CMn6NSn2 (space group C2/m, monoclinic) by PBEsol -> V/N 12 Å³/atom
Nb2O6Sr (space group P-31m, trigonal) by r2SCAN -> V/N 14 Å³/atom; vs observed: Nb2O6Sr (P21/c): volume 13.18 Å³/atom (diffraction)
In2Mg (space group Cm, monoclinic) by r2SCAN -> V/N 24 Å³/atom
BGaZr4 (space group P4/mcc, tetragonal) by MACE-MPA-0 (machine-learned potential) -> V/N 19 Å³/atom